CuPtF6 (P-1): theory against experiment

### Volume
| source | value | notes |
|---|---|---|
| PBEsol | 12.3 Å³/atom | calculated |
| r2SCAN+U | 12.1 Å³/atom | calculated |
| r2SCAN | 12.11 Å³/atom | calculated |
| r2SCAN+rVV10 | 11.73 Å³/atom | calculated |
| HSE06 | 12.83 Å³/atom | calculated |
| PBE | 13.22 Å³/atom | calculated |
| experiment | 12.28 Å³/atom | diffraction |